| compound | symmetry | case | functional | remark | result | measured |
|---|---|---|---|---|---|---|
| cubic In2O3 | - | Bi on the In site (site 1 of 2), site fraction 1/16 | DD-PBE0 | - | calculated max. energy gap near E_F 2.568 eV; calculated occupied-unoccupied gap 2.568 eV | undoped In2O3 (bixbyite, Ia-3): band gap = 2.9 eV (direct) |
| monoclinic thallium tin sulfide Tl2Sn2S3 | C2/c, no. 15 | - | RS-DDH | - | calculated max. energy gap near E_F 1.255 eV; calculated occupied-unoccupied gap 1.255 eV | - |
| trigonal calcium bismuth oxide CaBi2O6 | P-31m, no. 162 | - | DD-PBE0 | - | calculated max. energy gap near E_F 3.181 eV; calculated occupied-unoccupied gap 3.181 eV | - |
| cubic francium silver gallium fluoride Fr2AgGaF6 | Fm-3m, no. 225 | Pb on the Ga site, site fraction 1/4 | HISS | - | calculated max. energy gap near E_F 4.065 eV; largest local magnetic moment (spin contribution) 0.145 μ_B | - |
| BaV2O6 | C222 | Ti substituting for V (site 1 of 2), 1 in 6 | HSE06 | - | calculated max. energy gap near E_F 2.461 eV; calculated occupied-unoccupied gap 2.461 eV; total spin magnetic moment of the cell 1 μ_B; largest local magnetic moment (spin contribution) 0.494 μ_B | - |
| orthorhombic ordered Mg0.2Zn0.8O | Immm, no. 71 | Cd on the Zn site (site 1 of 2), site fraction 1/20 | DD-r2SCANH | - | calculated max. energy gap near E_F 3.910 eV; calculated occupied-unoccupied gap 3.910 eV | Mg0.2Zn0.8O (alloy, wurtzite, P63mc): optical gap = 3.75 eV (film, 300 K, nominal composition, Mg fraction 0.1725 by EDX, Tauc plot of absorption) |
| monoclinic Ga4Al2P3Sb3 | Pm, no. 6 | neutral Al antisite on the Ga site (next to 3 P and 1 Sb), 24 atoms/cell | PBE0 | - | calculated max. energy gap near E_F 1.267 eV; calculated occupied-unoccupied gap 1.267 eV | - |
| rhombohedral potassium lanthanum tantalum oxide KLa2TaO6 | R3, no. 146 | Sr on the K site, site fraction 1/4 | PBEsol | doubtful: this method may have relaxed the cell to another structure than the given one | calculated max. energy gap near E_F 3.301 eV | - |
| alpha-CaB2H8 | Fddd, no. 70 | neutral B-site vacancy, 44 atoms/cell | DD-RSH-CAM | - | calculated max. energy gap near E_F 5.573 eV; calculated occupied-unoccupied gap 2.373 eV; total spin magnetic moment of the cell 1 μ_B; largest local magnetic moment (spin contribution) 0.055 μ_B | - |
| monoclinic ordered Sn0.25Ge0.25Si0.5O2 | Pm, no. 6 | N on the O site (site 2 of 8), 12.5% N doping | HSE06@PBE | - | calculated max. energy gap near E_F 2.778 eV; calculated occupied-unoccupied gap 2.778 eV; total spin magnetic moment of the cell 1 μ_B; largest local magnetic moment (spin contribution) 0.297 μ_B | - |
| In4P3As | P3m1 | neutral In vacancy (site 4 of 4), 32-atom cell | r2SCAN+D3(BJ) | - | calculated max. energy gap near E_F 0.814 eV; calculated occupied-unoccupied gap 0.000 eV | - |
| rhombohedral Sb2Se2Te | R-3m, no. 166 | P on the Sb site, site fraction 1/14 | r2SCAN+rVV10 | - | calculated max. energy gap near E_F 0.684 eV; calculated occupied-unoccupied gap 0.684 eV | - |
| AgAlTe2 | I-42d | Bi substituting for Ag, 1 in 8 | r2SCAN | - | calculated max. energy gap near E_F 0.781 eV; calculated occupied-unoccupied gap 0.781 eV | undoped AgAlTe2 (chalcopyrite, I-42d): band gap = 2.35 eV |
| tetragonal rubidium vanadium fluoride Rb2VF4 | I4/mmm, no. 139 | neutral F-site vacancy (next to 1 V), 28 atoms/cell | DD-PBE0 | - | calculated max. energy gap near E_F 3.188 eV; calculated occupied-unoccupied gap 3.188 eV; total spin magnetic moment of the cell 1 μ_B; largest local magnetic moment (spin contribution) 2.532 μ_B | - |
| BaSi4O9 | P-6c2 | Co substituting for Si (6-fold site), 1 in 8 | HSE06 | - | calculated max. energy gap near E_F 2.645 eV; calculated occupied-unoccupied gap 1.775 eV; total spin magnetic moment of the cell 5 μ_B; largest local magnetic moment (spin contribution) 3.526 μ_B | - |
| monoclinic KZrSe2F | P21/m, no. 11 | I on the Se site (5-fold site), site fraction 1/16 | MS-PBEl | - | calculated max. energy gap near E_F 1.449 eV; calculated occupied-unoccupied gap 0.000 eV | - |
| GeP | - | O on the P site in a sheet, site fraction 1/18 | HSEsol | - | calculated max. energy gap near E_F 0.619 eV; total spin magnetic moment of the cell 1 μ_B; largest local magnetic moment (spin contribution) 0.082 μ_B | - |
| mullite-type Bi2Fe4O9 | - | F on the O site (site 3 of 4), site fraction 1/18 | r2SCAN+rVV10 | not the ground state | calculated max. energy gap near E_F 0.696 eV; calculated occupied-unoccupied gap 0.000 eV | undoped Bi2Fe4O9 (Pbam): band gap = 2.1 eV (approximate value) |
| BaThP2O8 | C2/c | neutral Th-on-Ba antisite, 48-atom cell | r2SCAN | - | calculated max. energy gap near E_F 4.894 eV; calculated occupied-unoccupied gap 0.361 eV | - |
| rhombohedral LaAlO3 | - | Ag on the Al site, site fraction 1/8 | HSE12s | - | calculated max. energy gap near E_F 2.958 eV; calculated occupied-unoccupied gap 2.668 eV; total spin magnetic moment of the cell 2 μ_B; largest local magnetic moment (spin contribution) 0.929 μ_B | undoped LaAlO3 (R-3c): band gap = 5.6 eV (single crystal, optical measurement) |
| monoclinic P2S5 | C2/c, no. 15 | - | rVV10 | - | calculated max. energy gap near E_F 1.383 eV; calculated occupied-unoccupied gap 1.383 eV | - |
| rhombohedral tin sulfide SnS2 | R-3m, no. 166 | Ge on the Sn site (site 1 of 2), site fraction 1/12 | HSE06 | - | calculated max. energy gap near E_F 1.981 eV; calculated occupied-unoccupied gap 1.981 eV | undoped SnS2 (phase not stated): band gap = 2.18 eV (bulk) |
| monoclinic H2FePO5 | C2/c, no. 15 | N on the O site (next to 2 H), 3.33% N doping | r2SCAN+rVV10 | not the ground state; doubtful: the cell isn't fully relaxed | calculated max. energy gap near E_F 0.564 eV; calculated occupied-unoccupied gap 0.394 eV | - |
| hexagonal InGaO3 | P63/mmc, no. 194 | Br on the O site (3-fold site), site fraction 1/18 | HSE06 | - | calculated max. energy gap near E_F 2.252 eV; calculated occupied-unoccupied gap 0.000 eV | undoped InGaO3 (β-Ga2O3 type, C2/m): band gap = 3.3 eV (approximate) |